FeSn16(BF4)7F28 [Cm] was studied in r2SCAN+rVV10, where its cell volume per atom equals 15 Å³ per atom. Within r2SCAN meta-GGA, Nb2AlC MAX phase [P63/mmc] is found to have a cell volume per atom of 15 Å³ per atom. vanadium(IV) oxide(M1) [P21/c] was studied in r2SCAN+U+rVV10, where its cell volume per atom equals 10 Å³ per atom. Experimentally, it has a volume of 9.84 Å³/atom (diffraction). PtCu5Al2 [P-4m2] was studied in r2SCAN meta-GGA, where its cell volume per atom equals 13 Å³ per atom. NaAl(AsO4)F [C2/c] was studied in r2SCAN+rVV10, where its cell volume per atom equals 11 Å³ per atom. When it is measured, the volume is 10.93 Å³/atom (diffraction). CaBe2N2 [I4/mcm] was studied in r2SCAN meta-GGA, where its cell volume per atom equals 10 Å³ per atom. When CaBe2N2 (I4/mcm) is measured, the volume is 10.64 Å³/atom (diffraction). Sr5Ga2Bi [I4/mcm] was studied in r2SCAN+rVV10, where its cell volume per atom equals 35 Å³ per atom. CaCuP [P63/mmc] was studied in r2SCAN meta-GGA, where its cell volume per atom equals 18 Å³ per atom.